First-principles data

[r²SCAN+D3(BJ)-ATM] Cd2Cu2Ba2Te5 in C2/m, no. 12 (remark: doubtful): electron band mass = 0.44 m₀
[DFT-PBEsol] BeHg3S4 in P-43m: electron band mass = 0.07 m₀
[vdW-DF-cx] tetragonal PbO: electron band mass = 0.29 m₀
[HSEsol] AgRaSF in P4/nmm, no. 129: electron band mass = 0.29 m₀
[DFT (LDA)] β-cristobalite SiO2 in I-42d, no. 122, [100], [001] shear strain component = +4.5%: electron band mass = 1.01 m₀; vs experiment: SiO2 (amorphous): electron mass 0.5 m_e (film, tunnelling effective mass, thermally grown thin oxide, Fowler-Nordheim tunnelling)
[DFT-HSE06] SnGeSc4S8 in R3m, no. 160: electron band mass = 0.81 m₀
[DFT (LDA)] PbBa3O4 in Cmmm, no. 65: electron band mass = 0.64 m₀
[DFT-r2SCAN] In4ScY3O12 in Pm, no. 6: electron band mass = 0.40 m₀
[PBEsol+D3] Cu3Na2RbP2 in R-3m, no. 166: electron band mass = 0.11 m₀
[DFT (LDA)] Al2Ga2NP3 in Cm, no. 8 (remark: doubtful: the gap is so narrow that the bands may be inverted): electron band mass = 0.32 m₀
[DFT-PBEsol] CdZn3O4 in R-3m, -2% biaxial strain in the (0001) plane (remark: doubtful: the gap is so narrow that the bands may be inverted): electron band mass = 0.16 m₀
[MS-PBEl] CuGdF6 in R-3m, no. 166 (remark: doubtful): electron band mass = 1.13 m₀
[OFR2] RbPbRhF6 in F-43m, at 2 GPa: electron band mass = 0.84 m₀
[r²SCAN+D3(BJ)] CTe2 in Pnma, no. 62: electron band mass = 0.83 m₀
[optB88-vdW] 4H-ZnS: electron band mass = 0.16 m₀; vs experiment: ZnS (F-43m): electron mass 0.2 m_e (infrared cyclotron resonance in pulsed fields)
[r²SCAN+rVV10] ZrW2S5Te in Cm, no. 8 (remark: doubtful): electron band mass = 2.36 m₀
[DFT-PBEsol] LiNbRhTl in F-43m: electron band mass = 0.34 m₀
[BEEF-vdW] BiLuO4 in I41/a, no. 88: electron band mass = 0.26 m₀
[DFT-r2SCAN] C13H11Br2N2Sb in Cm, no. 8, +1.6% biaxial strain parallel to (001), zero out-of-plane strain (remark: doubtful): electron band mass = 3.83 m₀
[DFT-r2SCAN] MgZn3Hg2Te6 in C2, +1.6% biaxial strain in the (001) plane: electron band mass = 0.09 m₀
[DFT-HSE06] MgNa4Si2Se6 in C2, no. 5, uniaxially strained by -1% along [100] (remark: doubtful): electron band mass = 0.44 m₀
[DFT-PBEsol] LiNbO3-type SnZnO3 in R3c, no. 161, -0.75% isotropic strain within the (11-20) plane: electron band mass = 0.19 m₀
[HSE06+D3] C20H16Br2 in P-1, no. 2, -0.75% isotropic strain within the (001) plane: electron band mass = 1.68 m₀
[DFT-HSE06] CdBaAsF in P4/nmm, no. 129, uniaxially strained by -1.5% along [001]: electron band mass = 0.25 m₀
[DFT-PBEsol] Mn4P2O9 in Pnma, no. 62: electron band mass = 4.90 m₀
[DFT-HSE06] Ga2Mg3O6 in R3m, no. 160, fixed Mg3In2O6 cell: electron band mass = 0.29 m₀
[mBJ] Mo2ZnMgO8 in P2, no. 3, [010], [001] shear strain component = +1.5% (remark: doubtful: the differences between the cells may be largely numerical noise or rounding): electron band mass = 1.94 m₀
[DFT (LDA)] Sc2SSeTe in Pm, no. 6 (remark: doubtful: the gap is so narrow that the bands may be inverted): electron band mass = 0.40 m₀
[DFT-r2SCAN] Rb3CsP2I10 in Pmm2, no. 25 (remark: doubtful): electron band mass = 0.57 m₀
[DFT-PBEsol] Si3C4 in C2/m, no. 12, fixed Ge3C4 cell: electron band mass = 0.43 m₀
[DFT-PBEsol] Zn3Mg3S4Se2 in P3m1, no. 156, uniaxially strained by -2% along [1-100]: electron band mass = 0.18 m₀
[DFT-HSE06] Al6Si5 in R-3c, no. 167, uniaxially strained by -1% along [0001]: electron band mass = 0.37 m₀